Within hybrid DFT (HSE06), orthorhombic Ga20O48RuSc11 [F222] is found to have a theoretical Eg^dir of 3.55 eV.
Within hybrid DFT (HSE06), tetragonal O8SrThV2 [I-4m2] is found to have a theoretical Eg^dir of 4.57 eV and a theoretical energy gap including spin-orbit interaction of 4.58 eV.
Within hybrid DFT (HSE06), MgCl2·H2O [Pnma] is found to have a theoretical Eg^dir of 7.07 eV.
Within HSE06+D3, CdZnTeSe [R3m] is found to have a theoretical Eg^dir of 1.72 eV, a theoretical energy gap including spin-orbit interaction of 1.45 eV, a ρ of 5.78 g/cm³ and an energy relative to competing phases of 32 meV atom⁻¹.
rhombohedral AsSbSe2Te [R3m] was studied in hybrid DFT (HSE06), where its theoretical Eg^dir equals 0.53 eV.
Within hybrid DFT (HSE06), Sn2Te5 [C2/m] is found to have a theoretical Eg^dir of 0.81 eV and a theoretical energy gap including spin-orbit interaction of 0.31 eV.
ZrOTe [P4/nmm] was studied in hybrid DFT (HSE06), where its theoretical Eg^dir equals 1.57 eV.
Within r²SCAN+U, Ba2GdCu2CoO7 [Pmmm] is found to have a theoretical Eg^dir of 0.58 eV.
Within hybrid DFT (HSE06), monoclinic MnMo2Te4 [C2/m] is found to have a theoretical Eg^dir of 0.85 eV and a theoretical energy gap including spin-orbit interaction of 0.84 eV.
Al4B6O15 [R3] was studied in hybrid DFT (HSE06), where its theoretical Eg^dir equals 8.00 eV.
orthorhombic B7Mg [Imma] was studied in hybrid DFT (HSE06), where its theoretical Eg^dir equals 2.52 eV, its ρ equals 2.66 g/cm³ and its energy relative to competing phases equals -36 meV atom⁻¹. Experimentally, B7Mg (Imma) has a density of 2.59 g/cm³ (MgAlB14 type, powder).
eulytine (Bi4O12Si3) was studied in hybrid DFT (HSE06), where its theoretical Eg^dir equals 5.39 eV and its theoretical energy gap including spin-orbit interaction equals 4.72 eV. Experiment gives it an optical gap of 4.35 eV (single crystal, transmission cut-off wavelength).